DFT results

Calculations on a (010)-oriented surface of ZnAg2SiSe4 in Pc, #7 with r²SCAN yield a specific surface energy of 0.20 J m⁻².

With r²SCAN, we obtain for Al2Ga2Sr in I4/mmm, #139 an average energy of a set of vacancies of 0.97 eV.

With r²SCAN, we obtain for CoFe4SiB2 in I4/mcm, #140 (transition: Curie) a magnetic disordering energy of 125 meV per spin, a ratio of spin-disordered to spin-ordered local moment magnitude of 91 % and a pressure change on spin disordering of -0.2 GPa.

With r²SCAN, we obtain for a (010)-oriented surface of Ga2Ca3O6 in Pc, #7 an ionization potential (IP) of 5.49 eV.

With HSE06+D3, we obtain for ordered Sb2Se0.75S2.25 in P-1, #2 an average volume per atom of 23.6 Å3/atom.

Calculations on Sn2In2CuAgS8 in Imm2, #44 with r²SCAN yield a net magnetization of 0.00 Bohr magnetons per atom.

With r²SCAN, we obtain for Ni9NbSc2 in P6_3/mmc, #194 a G-modulus of 83 GPa and a Young modulus of 217 GPa.

Calculations on Pd6CeCa5 in Amm2, #38 with r²SCAN yield a ρ of 5.78 g/cm^3, an energy relative to competing phases of -14 meV per atom, a cohesive energy of the solid of 3.95 eV/atom and an electronic density of states at the Fermi level N(E_F) of 0.33 per eV per atom.

With the study of doping limits (r2SCAN, against HSE06's band edges), we obtain for CsLuMgTe3 in Cmcm an n-type Fermi-level limit below E_C of -0.02 eV.

Calculations on Li on Mg's site in MgS in F-43m with r2SCAN, against HSE06's band edges yield an ionization energy of the deepest defect level, measured from the nearer band edge of 1.44 eV, an acceptor transition level relative to the valence band maximum of 1.44 eV, a classical barrier for nonradiative carrier capture of 1.39 eV and a peak position of the acceptor luminescence band of 2.21 eV.

With HSE, we obtain for RuAlO4 in P2_1/c, #14 a calculated minimum vertical gap between the valence and conduction bands of 1.84 eV and a calculated E_g^SOC of 1.76 eV.

Calculations on Al4MnHgSe8 in P-4, #81 with r²SCAN yield a formation energy from the elements of -0.92 eV/atom.

Calculations on a (11-20)-oriented surface of ordered GeTe0.75S0.25 in R3m, #160 with the study of adsorption in HSE06 (starting from r2SCAN+rVV10's structures) yield an E_ads(O) from HSE06 of 1.20 eV, an E_ads(S) from HSE06 of 0.52 eV and an E_ads(O) − E_ads(S) (HSE06) of 0.68 eV.

Calculations on Al5CuW2 in P4/mmm, #123 with GGA-PBEsol yield a ρ of 8.16 g/cm^3, an energy relative to competing phases of 36 meV per atom and an electronic density of states at the Fermi level N(E_F) of 0.12 per eV per atom.

Calculations on CrMo8 in I4/mmm, #139 with r2SCAN+rVV10 yield a G-modulus of 128 GPa and a Young modulus of 330 GPa.

Calculations on Nd2W3O12 in Pbcn with r²SCAN yield a formation energy from the elements of -2.79 eV/atom. In the lab, Nd2W3O12 (C2/c) shows a formation enthalpy of -4580.6 kJ/mol.

With the study of adsorption in HSE06 (starting from r2SCAN's structures), we obtain for a (001)-oriented surface of InPd2La2 in P4/mbm, #127 an E_ads(S) from HSE06 of -3.528 eV.

With r2SCAN+rVV10, we obtain for Ag2BeGeS4 in I-4 a formation energy from the elements of -0.53 eV/atom.

Calculations on a potassium dopant on a cadmium site in ordered Cd0.8Zn0.2Te in R3m, #160 with r2SCAN+rVV10, against HSE06's band edges yield an acceptor transition level relative to the valence band maximum of 0.38 eV and an ionization energy of the deepest defect level, measured from the nearer band edge of 0.38 eV.

With r2SCAN+U, we obtain for Ni5GeO10B2 in Pmc2_1, #26 a G-modulus of 79 GPa and a Young modulus of 206 GPa.

Calculations on a (001)-oriented surface of Sc3S4 in C2/m, #12 with r²SCAN yield a specific surface energy of 0.57 J m⁻².

With HSE, we obtain for InSbSe3 in Pnma a calculated band gap E_g of 1.63 eV. When InSbSe3 (Pnma) is measured, the band gap is 0.92 eV (optical measurement).

With r²SCAN, we obtain for Ru3Nb2Ta in Pmma, #51 a B_0 of 251 GPa.

With HSE, we obtain for Ca3V2O7 in Cmc21 a calculated band gap E_g of 2.19 eV.

Calculations on Au2CoO5 in C2, #5 with r²SCAN yield a net magnetization of 0.06 Bohr magnetons per atom.

Calculations on pyrochlore potassium metaniobate with r²SCAN yield an electron self-trapping energy of 0.21 eV, a separation between the self-trapped electron level and the bottom of the conduction band of 0.78 eV and a depth of the small electron polaron state localised on niobium of 0.78 eV.

With r2SCAN+rVV10, we obtain for In15AuSe16S8 in Cm, #8 a net magnetization of 0.05 Bohr magnetons per atom.

Calculations on Ta6Ca4O19 in I23, #197 with HSE yield an average volume per atom of 13.7 Å3/atom.

With r2SCAN, harmonic, we obtain for LaNiRuGe2 in P4/nmm a r2SCAN-calculated lowest optical vibrational frequency at Γ (minus sign for imaginary modes) of -31 cm^-1, a maximum Γ-point phonon frequency ω_max (r²SCAN, no non-analytic term correction) of 287 cm^-1, a r2SCAN frequency of the softest cell-doubling mode (imaginary shown as negative) of -36 cm^-1, a r2SCAN most negative phonon frequency (0 if no imaginary modes) of -36 cm^-1 and a highest phonon frequency calculated with r2SCAN of 287 cm^-1.

Calculations on a (21-30)-oriented surface of Ta5Ge3B in P6_3/mcm, #193 with r2SCAN+rVV10 yield a specific surface energy of 2.40 J m⁻².

Calculations on a (112)-oriented surface of In2Au4La in I4/mmm, #139 with r²SCAN yield an E_vac − E_F of 4.05 eV.

With HSE, we obtain for Ta2MgN4 in Cmcm, #63 a formation energy from the elements of -1.06 eV/atom.